Calculated properties

CdGa2Se4 [I4/m, no. 87]; r²SCAN+rVV10; volume 25.5 Å³/atom; vs expt.: CdGa2Se4 (I-4): volume 25.28 Å³/atom (diffraction)
Ca4Bi6O13 [Amm2, no. 38]; r2SCAN; volume 16.3 Å³/atom
chalcopyrite CuBS2; r²SCAN+rVV10; volume 13.9 Å³/atom
La2PtGe [Amm2, no. 38]; r2SCAN; volume 26.5 Å³/atom
ZnMoO2 [R-3m, no. 166]; HSE06; volume 11.7 Å³/atom
L12 Pt3Pb [Pm-3m, no. 221]; PBEsol; volume 16.8 Å³/atom; vs expt.: volume 16.71 Å³/atom (diffraction)
Zn3Al2SeS5 [Cm]; HSE06; volume 21.5 Å³/atom
B-type Sc2O3 [C2/m]; r2SCAN; volume 11.1 Å³/atom; vs expt.: Sc2O3 (Ia-3): volume 11.96 Å³/atom (diffraction)
RbLiTiF6 [P312, no. 149]; r2SCAN; volume 15.9 Å³/atom
AlTa2O6 [P42/mnm]; HSE06; volume 10.7 Å³/atom
Tb3MoB7 [Cmcm, no. 63]; r2SCAN; volume 12.1 Å³/atom
sulvanite-type Cu3NbTe4; r2SCAN; volume 26.4 Å³/atom
MgHf3Co8 [P3m1, no. 156]; r2SCAN; volume 13.5 Å³/atom
fluoborite (Mg3(BO3)F3); r2SCAN; volume 10.3 Å³/atom; vs expt.: volume 10.41 Å³/atom (diffraction)
La3Rh7Pd2 [R-3m, no. 166]; r2SCAN; volume 18.2 Å³/atom
Ca2SnO4 [Pbam, no. 55]; PBE0; volume 13.0 Å³/atom; vs expt.: volume 13.02 Å³/atom (diffraction)
Ta2CoSi2 [C2/m, no. 12]; r²SCAN+rVV10; volume 13.8 Å³/atom
ThCuPO [P4/nmm, no. 129]; r²SCAN+rVV10; volume 15.6 Å³/atom
bowieite (Rh2S3), spin polarisation off; r2SCAN; volume 15.8 Å³/atom; vs expt.: Rh2S3 (Pbcn): volume 15.54 Å³/atom (diffraction)
Sr2RhO4 [I4/mmm, no. 139]; r2SCAN; volume 13.7 Å³/atom
α-CuVO3 [R-3]; r2SCAN; volume 11.0 Å³/atom
Ag2SiTeS2 [Cmc2_1, no. 36]; HSE06+D3; volume 23.3 Å³/atom
monoclinic wolframite ScNbO4; HSE06; volume 11.6 Å³/atom
NpPd7 [Fm-3m]; r2SCAN; volume 16.1 Å³/atom